Calculated properties

Task: estimate the MACE-MPA-0 (machine-learned potential) result for La2CuIrAs2O2 [P-4m2] (-4.5% biaxial strain in the (001) plane, other dimensions held).
Answer: energy relative to the unstrained cell 58.70 meV/atom and mean in-plane stress, positive in tension -13.06 GPa

Q: What does r2SCAN meta-GGA give for RuCoNi$_2$Si$_8$ [R$\bar{3}$m, #166] (at 12 GPa)?
A: The volume is 12.5 Å³ per atom.

Task: estimate the HSE06 hybrid DFT result for wurtzite ZnS [P6$_3$mc, #186].
Answer: volume 20.0 Å³ per atom
As measured, it has a volume of 19.81 Å³/atom (diffraction).

Task: estimate the r2SCAN meta-GGA result for HfTiZr$_4$Si$_4$ [P4/m, #83] (-1% biaxial strain in the (001) plane).
Answer: density of states within about 0.2 eV of the Fermi level 0.832 states/eV per atom, energy relative to the unstrained cell 3.391 meV/atom and mean in-plane stress, positive in tension -2.874 GPa

Task: estimate the rMS-RPBEl result for Ir4Mn [C2/m] (at 4 GPa).
Answer: net moment 0.00 μB per atom

Q: What does WC give for KLa$_2$NbO$_6$ [R3, #146]?
A: The volume is 15.9 Å³ per atom.

Q: What does DFT-LDA give for Sn2Se3Te [R3m] (remark: doubtful: it includes the strain energy of another functional's geometry)?
A: The energy of formation is -0.12 eV per atom.

Task: estimate the DD-RSH-CAM result for TaVP2O10 [P4mm] (at 2 GPa).
Answer: onset of strong absorption (10 per μm) 4.923 eV, reflectance at 589 nm 9.911 %, refractive index at 589 nm 1.919, extinction coefficient at 589 nm 0.000, refractive index at 193 nm 2.172 and extinction coefficient at 193 nm 0.715

Task: estimate the SOGGA result for RuAg$_2$O$_2$F$_4$ [C2/m, #12].
Answer: onset of strong absorption (10 per μm) 0.867 eV, reflectance at 589 nm 47.29 %, refractive index at 589 nm 1.948, extinction coefficient at 589 nm 2.468, refractive index at 193 nm 1.503 and extinction coefficient at 193 nm 0.746

Task: estimate the PET-OMat-S (machine-learned potential) result for anti-La2O3-type Mg$_3$N$_2$.
Answer: energy of formation -0.67 eV per atom
Measurements on Mg3N2 (Ia-3) find a formation enthalpy of -463.2 kJ/mol (298 K).

Task: estimate the DSH result for SiSe2 [Ibam] (at 2 GPa).
Answer: calculated smallest direct gap 3.231 eV and median energy of the optical transitions 7.606 eV

Q: What does HSE06+D3 give for TiCl$_2$ [Fmm2, #42] (+0.5% biaxial strain in the (010) plane)?
A: The calculated smallest direct gap is 1.580 eV, the energy relative to the unstrained cell is 0.286 meV/atom and the mean in-plane stress, positive in tension is 0.892 GPa.

Q: What does HSEsol give for CoCu$_4$Al$_2$ [R$\bar{3}$m, #166] (remark: doubtful)?
A: The volume is 12.3 Å³ per atom.

Task: estimate the Stillinger-Weber (force field) result for Zn2CdHg2Se2Te3 [P1] (P1 order with 54% unlike pairs).
Answer: energy relative to the Cm order with 54% unlike pairs 1.032 meV/atom

Task: estimate the MACE-MPA-0 (machine-learned potential) result for LaIn$_2$BiSe$_4$ [P2/m, #10] (+2.4% biaxial strain in the (010) plane).
Answer: volume 32.5 Å³ per atom

Q: What does DFT-LDA give for 3R-CaSi2 [R-3m]?
A: The elastic constant C13 is 26.72 GPa, the elastic constant C33 is 146.8 GPa, the elastic constant C44 is 49.71 GPa, the Poisson's ratio (Hill average) is 0.203, the longitudinal speed of sound in a polycrystal is 7.378 km/s and the transverse speed of sound in a polycrystal is 4.503 km/s.

Q: What does r2SCAN meta-GGA give for Cd$_6$SnS$_3$Se$_4$ [Cm, #8] (+1% biaxial strain in the (001) plane)?
A: The volume is 22.7 Å³ per atom.

Q: What does SevenNet-0 (machine-learned potential) give for Mn$_3$As [Pm$\bar{3}$n, #223]?
A: The volume is 11.7 Å³ per atom.

Q: What does r2SCAN meta-GGA give for RbKCsP [P6$_3$mc, #186]?
A: The calculated smallest direct gap is 0.737 eV.

Q: What does r2SCAN+rVV10 give for Pb$_5$Te$_2$I$_6$ [C2/m, #12]?
A: The mean electron mass is 0.47 electron masses.

Task: estimate the rev-vdW-DF2 result for TiPt$_2$Al [P4/mmm, #123] (-1% biaxial strain in the (001) plane).
Answer: density of states within about 0.2 eV of the Fermi level 0.660 states/eV per atom, mean Fermi velocity 3.738 10⁵ m/s, energy relative to the unstrained cell 1.776 meV/atom and mean in-plane stress, positive in tension -1.717 GPa

Q: What does DFT (PBEsol) give for Ta$_6$CuP$_2$ [P$\bar{6}$2m, #189]?
A: The density of states within about 0.2 eV of the Fermi level is 0.712 states/eV per atom.

Q: What does DFT (PBEsol) give for Mn2CoAl [F-43m] (-0.75% biaxial strain in the (110) plane) (remark: doubtful)?
A: The calculated band gap is 0.00 eV.

Task: estimate the rVV10 result for CuFeBi [P4/nmm, #129].
Answer: energy of formation 0.23 eV per atom

Q: What does r2SCAN meta-GGA give for Zn$_6$CTeCl$_6$ [P4/mmm, #123]?
A: The density is 4.570 g/cm³, the mean distance to the nearest neighbour is 2.429 Å, the lattice constant a is 5.107 Å, the lattice constant c is 10.37 Å and the mean distance from the Zn site to its first shell of neighbours is 2.519 Å.

Task: estimate the HISS result for UNiSb$_2$ [P4/nmm, #129] (remark: not the ground state).
Answer: calculated band gap 0.00 eV

Task: estimate the TM result for NbMnGaC [P$\bar{6}$m2, #187] (remark: doubtful: it includes the strain energy of another functional's geometry).
Answer: energy of formation -0.37 eV per atom

Task: estimate the r2SCAN meta-GGA result for Ti$_6$Cd$_2$P [P$\bar{6}$2m, #189] (on the lattice of Ti6Ga2P).
Answer: mean distance to the nearest neighbour 2.540 Å and mean distance from the Cd site to its 9 nearest neighbours 2.739 Å

Task: estimate the r2SCAN+D3(BJ) result for VSn4Te10 [P-3m1] (-2% uniaxial strain along [11-20]) (remark: doubtful: it relaxed to a cell whose proportions differ from the given one's by over 8%).
Answer: net moment 0.10 μB per atom

Q: What does r2SCAN+D3(BJ) give for Al$_3$B$_5$N$_8$ [P$\bar{6}$m2, #187]?
A: The volume is 11.5 Å³ per atom.

Q: What does MACE-MPA-0 (machine-learned potential) give for BiZnSbO [P4/nmm, #129]?
A: The shear modulus (Hill average) is 20.12 GPa, the Young's modulus (Hill average) is 55.41 GPa, the elastic constant C11 is 114.1 GPa, the elastic constant C12 is 58.71 GPa, the elastic constant C13 is 62.33 GPa and the elastic constant C33 is 86.02 GPa.

Task: estimate the r2SCAN meta-GGA result for CoPd$_4$ [I4/mmm, #139] (spins up-up-down).
Answer: density of states within about 0.4 eV of the Fermi level 1.210 states/eV per atom, spin polarisation near the Fermi level -18.40 %, largest spin moment on one atom 2.266 μB and energy relative to the parallel start 168.3 meV per Co atom